DFT results

Compound, Space group, Case, measured, Method, Result
Pb2SbVO6, Amm2, -1% uniaxial strain along [010], -, PBEsol, computed band gap 0.00 eV
orthorhombic InS, #58, -, -, PBEsol, longest distance from In to its first shell of neighbours 2.773 Å
orthorhombic O5Ta2, #65, +1% biaxial strain in the (100) plane, unstrained O5Ta2 (rhombic): density = 8.2 g/cm³, r2SCAN, lattice constant a 3.818 Å; lattice constant b 13.19 Å; lattice constant c 3.903 Å; density 7.467 g/cm³; mean distance to the nearest neighbour 1.943 Å; shortest distance from O to its first shell of neighbours 1.909 Å
PtSSe, -, freestanding sheet, -, rSCAN, computed smallest direct gap 1.837 eV
trigonal CrS3Sb, #156, -, CrS3Sb (Pnma): band gap = 0.9 eV (resistivity against temperature), PBE, computed band gap 0.00 eV
GeSi13, R3m, -, -, GFN1-xTB (tight binding), hole mass (harmonic mean over directions) 0.294 m_e
tetragonal Cu, #139, -, "Cu (Fm-3m): volume = 11.49 Å³/atom (180 K, diffraction)", SevenNet-l3i5 (machine-learned potential), volume 11.9 Å³/atom
tetragonal Fe2NiPt, #99, +2% uniaxial strain along [001], -, PBEsol, net magnetic moment 1.59 μB/atom